Calculated properties

crystal	space group	case	method	average volume per atom [Å³ per atom]	expt.
Li₂ScCu₂Al	P3m1	no spin	DFT-PBE	15.7	-
TeS₇Cl₂	Cm	-	r2SCAN+D4	30.4	TeS7Cl2 (Pnma): volume 26.49 Å³/atom (diffraction)
lanthanum diiodide	R3̄m	-	r2SCAN+rVV10	40.1	LaI2 (I4/mmm): volume 35.81 Å³/atom (diffraction)
CsFeSeF	Ima2	-	DFT-r2SCAN	26.7	-
TlCaI3	Cmcm	-	DFT-PBE	41.6	-
CsBiS2	R-3m	-	DFT-r2SCAN	30.7	-
Pb₂TiTcO₆	Imm2	-	DFT-r2SCAN	13.7	-
BaTiSe3	C2221	-	DFT-r2SCAN	26.4	-
BaSbF	Pnma	-	r2SCAN+rVV10	28.8	-
Sc(OH)2Br	C2/m	-	DFT-r2SCAN	15.0	-
MgI2	Fd-3m	-	r2SCAN+rVV10	34.2	MgI2 (P-3m1): volume 34.18 Å³/atom (150 K, diffraction)
holmium oxide hydroxide	Pmn2₁	-	r2SCAN+rVV10	10.5	-